Simulation summary

| compound | symmetry | system | functional | remark | result | measured |
|---|---|---|---|---|---|---|
| orthorhombic Sr3Li4Sb4 | Immm | - | PBE | - | ΔEf -0.9 eV atom⁻¹ | - |
| LuZr2Co | Cmcm | - | PBEsol | - | density 8.60 g/cc; density of states at the Fermi level 1.07 per eV per atom | - |
| tetragonal Zn2PtNi5 | I4/mmm | - | r2SCAN | - | cell volume per atom 12 Å^3/atom | - |
| Heusler VFe2Si | - | transition: Néel | r2SCAN linear response, Monte Carlo | - | Néel temperature from linear-response theory 358 K | Néel temperature 34 K (L2_1 Heusler, lower of two antiferromagnetic transitions (T_N2), sample dependent) |
| vacancy-ordered double perovskite cesium tin(IV) chloride | Fm-3m | - | r2SCAN+rVV10 | - | cell volume per atom 30 Å^3/atom | volume 30.97 Å³/atom (diffraction) |
| SrEuS2 | R-3m | - | r2SCAN+U, with Eu²⁺ and U = 5 eV | - | r2SCAN+U band gap including 4f electrons 1.27 eV | - |
| C14 Mn2Zr | P6_3/mmc | - | PBE | - | density 7.75 g/cc; ΔE vs. competing phases -74 meV/atom; cohesive energy per atom 4.85 eV atom⁻¹; density of states at the Fermi level 1.17 per eV per atom | - |
| hexagonal Os3ReTb2 | P6_3/mmc | - | PBE | 4f levels left out | calculated band-gap energy 0.0 eV | - |
| hexagonal ErLiS2 | P6_3/mmc | - | HSE06 | 4f levels left out | calculated smallest valence-to-conduction band separation at the same k-point 3.39 eV | - |
| Lu2Mo3O12 | I41/a | - | r2SCAN | - | ΔEf -2.7 eV atom⁻¹ | - |
| monoclinic Cs2SiSe3 | C2/m | - | PBE | - | ΔEf -1.0 eV atom⁻¹ | - |
| CaLu3Au4 | Im-3m | - | r2SCAN | - | bulk elastic modulus 94 GPa | - |
| Zr2Pt3Si | R-3m | - | r2SCAN | - | largest local moment 0.38 μ_B; saturation magnetization 0.14 T; absolute spin polarisation at the Fermi level 30 %; energy of the lowest non-ferromagnetic order relative to the ferromagnetic state 3 meV per magnetic atom | - |
| monoclinic vanadyl hydroxide | C2/c | - | r2SCAN | - | largest local moment 0.71 μ_B; saturation magnetization 0.00 T; energy of the lowest non-ferromagnetic order relative to the ferromagnetic state -2 meV per magnetic atom | - |
| monoclinic NiFeSi2 | P2_1 | - | r2SCAN | - | density 6.55 g/cc; ΔE vs. competing phases 8 meV/atom; density of states at the Fermi level 0.30 per eV per atom | - |
| KNaSi8 | P3m1 | - | r2SCAN+rVV10 | - | cell volume per atom 24 Å^3/atom | - |
| FeAsO4 | I-4 | - | PBE | - | calculated band-gap energy 1.6 eV | - |
| monoclinic Hf2CsSe4 | P2/m | without spin polarization | PBE | - | ΔEf -1.4 eV atom⁻¹ | - |
| orthorhombic Nb3O6N | Imm2 | - | r2SCAN | - | cell volume per atom 14 Å^3/atom | - |
| ZnMnF4 | I41md | - | a study of an altermagnet's splitting in HSE06 (with r2SCAN+U's k-mesh correction) | - | HSE06-calculated average altermagnetic (AM) splitting of opposite-spin bands 0.064 eV | - |
| LaCu2Sn2 | P4/nmm | - | r2SCAN | - | ΔEf -0.5 eV atom⁻¹ | - |
| cubic AlPdLu2 | Fm-3m | - | r2SCAN | - | density 9.53 g/cc; ΔE vs. competing phases 66 meV/atom; cohesive energy per atom 4.72 eV atom⁻¹; density of states at the Fermi level 0.56 per eV per atom | - |
| Sr2NiIrO6 | C2/m | - | r2SCAN | - | largest local moment 1.62 μ_B; saturation magnetization 0.00 T; energy of the lowest non-ferromagnetic order relative to the ferromagnetic state -7 meV per magnetic atom | - |
| triclinic Nb3TaHf4O18 | P1 | - | r2SCAN+rVV10 | - | density 9.16 g/cc; ΔE vs. competing phases -5 meV/atom | - |